Computed values

When the (10-10) surface of MgZnO2 in R-3m (5.2 Å film) is calculated with DFT-LDA, the theoretical lowest direct bandgap is 0.604 eV. In experiments on MgZnO2 (alloy, P63mc), the band gap is 4.5 eV (film).
We ran HSE03 on a (112̄0)-oriented InB₃P₂Sb₂ surface in R3m, rhombohedral (7.4 Å thin film) and found that its theoretical lowest direct bandgap is 1.321 eV.
We ran HSE06@PBE on a (100)-oriented t-ZrO₂ surface (9.0 Å thin film) and found that its theoretical lowest direct bandgap is 4.978 eV. In the lab, ZrO2 (tetragonal, P42/nmc) shows a smallest direct gap of 5.87 eV (film, nanostructure, 5 nm layers in Al2O3 nanolaminate, Al2O3 absorption subtracted, optical transmission and reflection).
We ran DFT-LDA on a (100)-oriented ZrTiO₄ surface in P2₁, monoclinic (4.8 Å thin film) and found that its theoretical lowest direct bandgap is 2.885 eV. As measured, bulk ZrTiO4 (alloy, Pbcn) has a band gap of 3.65 eV (diffuse reflectance at room temperature).
When Pb₅SSe₄ in Immm, orthorhombic is calculated with HSE, the theoretical lowest direct bandgap is 0.899 eV.
When Zn₃SO₂ in Cmc2₁, orthorhombic is calculated with PBE0@PBE, the theoretical lowest direct bandgap is 3.403 eV.
We ran HSE06@PBE on Bi2Se3 in Pnma and found that its theoretical lowest direct bandgap is 1.446 eV. Measurements on Bi2Se3 (R-3m) find a band gap of 0.3 eV (298 K).
We ran PBEsol+D3(BJ) on a sheet of InGaSe2 in P-3m1 (1 layer) and found that its theoretical lowest direct bandgap is 1.729 eV.
We ran DFT-LDA on a (112̄0)-oriented BeZn₂S₃ surface in P3m1, trigonal (5.5 Å thin film) and found that its theoretical lowest direct bandgap is 2.544 eV.
When scheelite-type LuVO₄ in I4₁/a, tetragonal is calculated with SCAN, the theoretical lowest direct bandgap is 2.844 eV. As measured, LuVO4 (I41/amd) has a band gap of 3.8 eV (single crystal).
We ran DFT-LDA on a two-dimensional (2D) nanosheet of InSbSTe₂ in R3m, rhombohedral (layer count 2) and found that its theoretical lowest direct bandgap is 0.732 eV.
We ran GGA-PBEsol on a (010)-oriented PdSeS surface in P2₁2₁2₁, orthorhombic (8.6 Å thin film) and found that its theoretical lowest direct bandgap is 0.366 eV. In experiments on bulk PdSeS (alloy, Pbca), the band gap is 0.65 eV.